DFT-PBEsol gives monoclinic Ni3P4Ru3Sc (Pm, no. 6) a volume of 12.6 A^3/atom.
DFT-r2SCAN predicts that tetragonal Ba2Na2O10Ta3 (I4/mmm, no. 139) has a volume of 13.5 A^3/atom.
r2SCAN+rVV10 gives trigonal Ba5Pt3Sb (P3m1, no. 156) a volume of 35.7 A^3/atom.
DFT-r2SCAN predicts that rhombohedral As10Bi3Ni11 (R-3m, no. 166) has a volume of 16.2 A^3/atom.
HSE06+D3 predicts that rhombohedral BaC2MgO6 (R-3c, no. 167) has a volume of 12.0 A^3/atom. Measurements on BaC2MgO6 (R32) find a volume of 12.19 Å³/atom (diffraction).
DFT-r2SCAN gives TbIr2B2 (Fddd) a volume of 14.6 A^3/atom.
DFT-r2SCAN predicts that tetragonal Cl4MgTl2 (I4/mmm, no. 139) has a volume of 27.9 A^3/atom.
DFT-PBE predicts that BaTh2IrPt2 (Cmcm) has a volume of 26.4 A^3/atom.
DFT-r2SCAN gives LuRuGa (Pnma) a volume of 18.0 A^3/atom.
DFT-r2SCAN gives orthorhombic S3ScY (Pnma, no. 62) a volume of 21.3 A^3/atom.
DFT-r2SCAN gives monoclinic Cl6Mg2Zn (Cm, no. 8) a volume of 22.8 A^3/atom.
DFT-r2SCAN gives ThB6 (Pm-3m) a volume of 9.9 A^3/atom. When it is measured, the volume is 9.94 Å³/atom (diffraction).
DFT-r2SCAN gives ThRe2Si2C (P4/mmm) a volume of 15.4 A^3/atom.
r2SCAN+rVV10 gives LiPbI3 (P3m1) a volume of 38.6 A^3/atom.
DFT-r2SCAN gives tetragonal CSi2Tb2W2 (I4/mmm, no. 139) a volume of 18.1 A^3/atom.
r2SCAN+rVV10 predicts that rhombohedral Al2MgS2Se2 (R-3m, no. 166) has a volume of 19.7 A^3/atom.
r2SCAN+rVV10 gives orthorhombic Au5InK3 (Imma, no. 74) a volume of 25.4 A^3/atom. Experimentally, it has a volume of 25.80 Å³/atom (293 K, diffraction).
vdW-DF3-opt2 gives hexagonal As4ClKO6 (P6/mmm, no. 191) a volume of 17.7 A^3/atom. As measured, it has a volume of 17.68 Å³/atom (diffraction).
rev-vdW-DF2 gives monoclinic BaBrOTl (C2/m, no. 12) a volume of 31.3 A^3/atom.
DFT-r2SCAN gives tetragonal Ga2Ni4Y (P42/mnm, no. 136) a volume of 14.0 A^3/atom.
DFT-r2SCAN gives Ca3Ti2O7 (Cmc21) a volume of 11.9 A^3/atom.
r2SCAN+rVV10 predicts that Li3TaTe4 (P-43m) has a volume of 34.6 A^3/atom.
DFT-r2SCAN predicts that tetragonal B2CNi2Sr (I4/mmm, no. 139) has a volume of 11.6 A^3/atom.
r2SCAN+rVV10 predicts that α-PbO2-type O2Sn (Pbcn, no. 60) has a volume of 11.8 A^3/atom. In experiments on O2Sn (P42/mnm), the volume is 11.91 Å³/atom (diffraction).